Computed values

Ag2NiRhO4 (silver nickel rhodium oxide) (No. 10) / r2SCAN+U (remark: metallic, and in good metals electrons carry most of the heat) / bulk-to-shear modulus ratio 3.82 / longitudinal sound velocity v_L 5.14 km s⁻¹ / transverse speed of sound 2.26 km s⁻¹ / average sound velocity 2.55 km s⁻¹ / Debye temperature (Θ_D) 329 K / minimum phonon thermal conductivity 1.0 W m-1 K-1
Zr5GaSn2 (I4/mcm) / r²SCAN (remark: metallic, and in good metals electrons carry most of the heat) / bulk-to-shear modulus ratio 1.99 / longitudinal sound velocity v_L 5.09 km s⁻¹ / transverse speed of sound 2.79 km s⁻¹ / average sound velocity 3.11 km s⁻¹ / Debye temperature (Θ_D) 333 K / minimum phonon thermal conductivity 0.77 W m-1 K-1
RhSnF6 (P-1) / r²SCAN / bulk-to-shear modulus ratio 1.49 / longitudinal sound velocity v_L 3.32 km s⁻¹ / transverse speed of sound 1.97 km s⁻¹ / average sound velocity 2.19 km s⁻¹ / Debye temperature (Θ_D) 271 K / minimum phonon thermal conductivity 0.70 W m-1 K-1
CaIrSi2 (calcium iridium silicide) (No. 63) / r²SCAN (remark: metallic, and in good metals electrons carry most of the heat) / bulk-to-shear modulus ratio 2.81 / longitudinal sound velocity v_L 5.10 km s⁻¹ / transverse speed of sound 2.51 km s⁻¹ / average sound velocity 2.81 km s⁻¹ / Debye temperature (Θ_D) 318 K / minimum phonon thermal conductivity 0.81 W m-1 K-1
Rb2Ag4S3 (rubidium silver sulfide) (No. 12) / r²SCAN / bulk-to-shear modulus ratio 2.66 / longitudinal sound velocity v_L 3.20 km s⁻¹ / transverse speed of sound 1.60 km s⁻¹ / average sound velocity 1.80 km s⁻¹ / Debye temperature (Θ_D) 185 K / minimum phonon thermal conductivity 0.43 W m-1 K-1
cubic CsMgPO4·6H2O / r²SCAN / bulk-to-shear modulus ratio 33.3 / longitudinal sound velocity v_L 4.66 km s⁻¹ / transverse speed of sound 0.79 km s⁻¹ / average sound velocity 0.91 km s⁻¹ / Debye temperature (Θ_D) 125 K / minimum phonon thermal conductivity 0.75 W m-1 K-1
C10H12ClNO2 (No. 2) / r2SCAN+rVV10 / bulk-to-shear modulus ratio 2.11 / longitudinal sound velocity v_L 3.62 km s⁻¹ / transverse speed of sound 1.95 km s⁻¹ / average sound velocity 2.18 km s⁻¹ / Debye temperature (Θ_D) 308 K / minimum phonon thermal conductivity 0.95 W m-1 K-1
CaSc2Ga4 intermetallic (No. 71) / r²SCAN (remark: metallic, and in good metals electrons carry most of the heat) / bulk-to-shear modulus ratio 1.69 / longitudinal sound velocity v_L 4.95 km s⁻¹ / transverse speed of sound 2.85 km s⁻¹ / average sound velocity 3.16 km s⁻¹ / Debye temperature (Θ_D) 343 K / minimum phonon thermal conductivity 0.78 W m-1 K-1
ordered Hf1.5Zr1.5Al (No. 155) / r²SCAN (remark: metallic, and in good metals electrons carry most of the heat) / bulk-to-shear modulus ratio 1.82 / longitudinal sound velocity v_L 4.61 km s⁻¹ / transverse speed of sound 2.60 km s⁻¹ / average sound velocity 2.89 km s⁻¹ / Debye temperature (Θ_D) 312 K / minimum phonon thermal conductivity 0.72 W m-1 K-1
Sn3Sb4 (tin antimonide) (No. 166) / r2SCAN+rVV10 (remark: metallic, and in good metals electrons carry most of the heat) / bulk-to-shear modulus ratio 1.66 / longitudinal sound velocity v_L 3.44 km s⁻¹ / transverse speed of sound 1.99 km s⁻¹ / average sound velocity 2.21 km s⁻¹ / Debye temperature (Θ_D) 213 K / minimum phonon thermal conductivity 0.44 W m-1 K-1
Rh2Al8Ge (C2/m) / r²SCAN (remark: metallic, and in good metals electrons carry most of the heat) / bulk-to-shear modulus ratio 1.94 / longitudinal sound velocity v_L 6.54 km s⁻¹ / transverse speed of sound 3.62 km s⁻¹ / average sound velocity 4.03 km s⁻¹ / Debye temperature (Θ_D) 481 K / minimum phonon thermal conductivity 1.2 W m-1 K-1
CrCo3As4 (chromium cobalt arsenide) (No. 6) / r²SCAN (remark: metallic, and in good metals electrons carry most of the heat) / bulk-to-shear modulus ratio 1.61 / longitudinal sound velocity v_L 5.22 km s⁻¹ / transverse speed of sound 3.04 km s⁻¹ / average sound velocity 3.38 km s⁻¹ / Debye temperature (Θ_D) 416 K / minimum phonon thermal conductivity 1.1 W m-1 K-1
Sc2TaFe intermetallic (No. 44) / r²SCAN (remark: metallic, and in good metals electrons carry most of the heat) / bulk-to-shear modulus ratio 1.57 / longitudinal sound velocity v_L 4.78 km s⁻¹ / transverse speed of sound 2.80 km s⁻¹ / average sound velocity 3.11 km s⁻¹ / Debye temperature (Θ_D) 350 K / minimum phonon thermal conductivity 0.83 W m-1 K-1
Rb4Hg3F10 (rubidium mercury fluoride) (No. 139) / r²SCAN / bulk-to-shear modulus ratio 3.56 / longitudinal sound velocity v_L 3.39 km s⁻¹ / transverse speed of sound 1.53 km s⁻¹ / average sound velocity 1.73 km s⁻¹ / Debye temperature (Θ_D) 192 K / minimum phonon thermal conductivity 0.50 W m-1 K-1
distorted-rutile NbO2 (No. 88) / r²SCAN / bulk-to-shear modulus ratio 2.60 / longitudinal sound velocity v_L 7.81 km s⁻¹ / transverse speed of sound 3.94 km s⁻¹ / average sound velocity 4.41 km s⁻¹ / Debye temperature (Θ_D) 578 K / minimum phonon thermal conductivity 1.7 W m-1 K-1; vs lab value: longitudinal speed of sound 7.877 km/s (tetragonal, 298 K, Hill average from single-crystal constants, ultrasonic pulse), transverse speed of sound 4.041 km/s (tetragonal, 296 K, Hill average from single-crystal constants, ultrasonic pulse), Debye temperature 591 K (single crystal, 295 K, from elastic constants, ultrasonic pulse transit times)
Ni4PtCu4 (I4/mmm) / r²SCAN (remark: metallic, and in good metals electrons carry most of the heat) / bulk-to-shear modulus ratio 2.58 / longitudinal sound velocity v_L 5.09 km s⁻¹ / transverse speed of sound 2.57 km s⁻¹ / average sound velocity 2.88 km s⁻¹ / Debye temperature (Θ_D) 381 K / minimum phonon thermal conductivity 1.1 W m-1 K-1
YAu7Al5 intermetallic (No. 44) / r²SCAN (remark: metallic, and in good metals electrons carry most of the heat) / bulk-to-shear modulus ratio 2.80 / longitudinal sound velocity v_L 3.75 km s⁻¹ / transverse speed of sound 1.84 km s⁻¹ / average sound velocity 2.07 km s⁻¹ / Debye temperature (Θ_D) 237 K / minimum phonon thermal conductivity 0.61 W m-1 K-1
ordered SrMg0.5Zn1.5Ga2 (No. 115) / r²SCAN (remark: metallic, and in good metals electrons carry most of the heat) / bulk-to-shear modulus ratio 1.57 / longitudinal sound velocity v_L 4.35 km s⁻¹ / transverse speed of sound 2.55 km s⁻¹ / average sound velocity 2.83 km s⁻¹ / Debye temperature (Θ_D) 305 K / minimum phonon thermal conductivity 0.69 W m-1 K-1
ZnInF5 (zinc indium fluoride) (No. 15) / r²SCAN / bulk-to-shear modulus ratio 2.89 / longitudinal sound velocity v_L 5.49 km s⁻¹ / transverse speed of sound 2.67 km s⁻¹ / average sound velocity 3.00 km s⁻¹ / Debye temperature (Θ_D) 375 K / minimum phonon thermal conductivity 1.1 W m-1 K-1
MgRh6SiAs3 (P-6m2) / r²SCAN (remark: metallic, and in good metals electrons carry most of the heat) / bulk-to-shear modulus ratio 2.99 / longitudinal sound velocity v_L 5.62 km s⁻¹ / transverse speed of sound 2.70 km s⁻¹ / average sound velocity 3.04 km s⁻¹ / Debye temperature (Θ_D) 368 K / minimum phonon thermal conductivity 1.0 W m-1 K-1
Ba2ZnZrS5 (barium zinc zirconium sulfide) (No. 36) / r2SCAN+rVV10 / bulk-to-shear modulus ratio 1.88 / longitudinal sound velocity v_L 4.47 km s⁻¹ / transverse speed of sound 2.50 km s⁻¹ / average sound velocity 2.78 km s⁻¹ / Debye temperature (Θ_D) 284 K / minimum phonon thermal conductivity 0.62 W m-1 K-1
ordered HfAs0.75P0.25 (No. 164) / r²SCAN (remark: metallic, and in good metals electrons carry most of the heat) / bulk-to-shear modulus ratio 1.76 / longitudinal sound velocity v_L 4.84 km s⁻¹ / transverse speed of sound 2.75 km s⁻¹ / average sound velocity 3.06 km s⁻¹ / Debye temperature (Θ_D) 340 K / minimum phonon thermal conductivity 0.80 W m-1 K-1
La3NiFeS7 (lanthanum nickel iron sulfide) (No. 173) / r²SCAN / bulk-to-shear modulus ratio 2.22 / longitudinal sound velocity v_L 4.35 km s⁻¹ / transverse speed of sound 2.31 km s⁻¹ / average sound velocity 2.58 km s⁻¹ / Debye temperature (Θ_D) 272 K / minimum phonon thermal conductivity 0.63 W m-1 K-1
MgHf2Rh2 intermetallic (No. 127) / r²SCAN (remark: metallic, and in good metals electrons carry most of the heat) / bulk-to-shear modulus ratio 3.22 / longitudinal sound velocity v_L 4.37 km s⁻¹ / transverse speed of sound 2.05 km s⁻¹ / average sound velocity 2.31 km s⁻¹ / Debye temperature (Θ_D) 260 K / minimum phonon thermal conductivity 0.68 W m-1 K-1